{"compound": "3R-NbS2", "space_group": "R3m", "system": "sheet, 5 layers", "method": "PBE+D3(BJ)", "work function [eV]": 6.1}
{"compound": "Hf2GeSiTe2", "space_group": "P-4m2", "system": "Ta substituting for Hf, 1 in 8", "method": "r²SCAN", "remark": "doubtful: it includes the strain energy of another functional's geometry", "substitution energy [eV]": 1.0}
{"compound": "Mg3ZnO4", "system": "(100) film, about 8 Å thick, with Sn for the outermost Mg", "method": "HSE06@PBE", "calculated smallest direct gap [eV]": 2.886}
{"compound": "monoclinic germanium phosphide", "system": "freestanding sheet, 1L", "method": "r²SCAN", "calculated band gap [eV]": 2.0, "experiment": "bulk GeP (C2/m): band gap = 0.9 eV"}
{"compound": "HfO2", "space_group": "P42/nmc", "system": "(100) surface, 8.8 Å film", "method": "PBE+rVV10L", "ionization energy [eV]": 5.1}
{"compound": "Mg2Cd6S3Se5", "space_group": "Cm", "method": "GGA-PBE", "volume [Å³ per atom]": 28}
{"compound": "ZnPb (110) surface", "space_group": "Pm-3m, no. 221", "system": "10.4-Å-thick slab", "method": "GGA-PBE", "surface energy [J/m²]": 0.3}
{"compound": "magnesium metasilicate (MgSiO3)", "space_group": "Pnma, no. 62", "system": "(001)-oriented surface, 9.7-Å-thick slab", "method": "GGA-PBEsol", "remark": "doubtful: it includes the strain energy of another functional's geometry", "surface energy [J/m²]": 1.7}
{"compound": "Ti2TaW3", "space_group": "P3m1, no. 156", "method": "PET-OMAD-S (machine-learned potential)", "shear modulus (Hill average) [GPa]": 58.37, "Young's modulus (Hill average) [GPa]": 159.5, "elastic constant C11 [GPa]": 277.8, "elastic constant C12 [GPa]": 169.9, "elastic constant C13 [GPa]": 154.7, "elastic constant C33 [GPa]": 272.1}
{"compound": "L10 NiPd", "space_group": "P4/mmm", "method": "GGA-PBE", "density of states within about 0.2 eV of the Fermi level [states/eV per atom]": 1.671, "mean Fermi velocity [10⁵ m/s]": 2.715, "spin polarisation near the Fermi level [%]": -76.99, "shear modulus (Hill average) [GPa]": 68.91, "Young's modulus (Hill average) [GPa]": 182.9, "elastic constant C11 [GPa]": 266.2}
{"compound": "MoCoNiSi6 (100) surface", "space_group": "I4mm, no. 107", "system": "5.5-Å-thick slab", "method": "GGA-PBE", "remark": "doubtful: the cell's symmetry or starting geometry may have kept it from a lower structure", "work function [eV]": 4.6}
{"compound": "Ga3AsSbP", "space_group": "Cm, no. 8", "method": "MACE-MPA-0+D3(BJ) (machine-learned potential)", "volume [Å³ per atom]": 24}
{"compound": "nickel oxide (NiO)", "space_group": "R-3m, no. 166", "system": "Sb_Ni center, site fraction 1/14", "method": "GGA-PBEsol", "substitution energy [eV]": 1.4}
{"compound": "MoRu2Ir2Al4", "space_group": "P3m1", "system": "neutral Ru-on-Ir antisite (next to 7 Al and 1 Ru), 36-atom cell", "method": "MS2", "density of states within about 0.4 eV of the Fermi level [states/eV per atom]": 0.726}
{"compound": "MgZnO2 (11-20) surface", "space_group": "R-3m, no. 166", "system": "6.0-Å-thick slab", "method": "GGA-PBEsol", "surface energy [J/m²]": 1.8}
{"compound": "Nb2AsP (010) surface", "space_group": "Imm2, no. 44", "system": "6.9-Å-thick slab", "method": "GGA-PBEsol", "density of states within about 0.2 eV of the Fermi level [states/eV per atom]": 0.607}
{"compound": "GaAl3N4", "space_group": "P-43m", "system": "C substituting for N, 1 in 16", "method": "GGA-PBEsol", "net spin moment of the cell [μB]": 1, "largest spin moment on one atom [μB]": 0.293}
{"compound": "Ta2Nb2CN3", "space_group": "C2/m", "method": "GGA-PBE", "calculated band gap [eV]": 0.0}
{"compound": "indium antimonide-I (110) surface", "system": "6.9-Å-thick slab", "method": "MS2", "ionization energy [eV]": 4.7, "experiment": "ionisation energy = 4.84 eV (single crystal, (110) face, 1x1 surface)"}
{"compound": "β-InSe", "space_group": "P63/mmc", "system": "As substituting for Se, 1 in 16", "method": "SevenNet-0+D3(BJ) (machine-learned potential)", "substitution energy [eV]": 1.3}
{"compound": "SnGeSi", "space_group": "P3m1", "system": "(11-20) surface, 8.3 Å film, hydrogen-capped", "method": "GGA-PBE", "ionization energy [eV]": 4.5}
{"compound": "CdAs", "space_group": "Pbca", "system": "(010) surface, 7.8 Å film", "method": "HSE06@PBE", "ionization energy [eV]": 4.9}
{"compound": "SiGe3N4O2", "space_group": "P1, no. 1", "method": "SevenNet-0+D3(BJ) (machine-learned potential)", "transverse speed of sound in a polycrystal [km/s]": 3.785, "elastic Debye temperature [K]": 524.3}
{"compound": "Hf3CN2", "space_group": "Immm", "system": "(010) surface, 9.1 Å film", "method": "GGA-PBEsol", "work function [eV]": 2.4}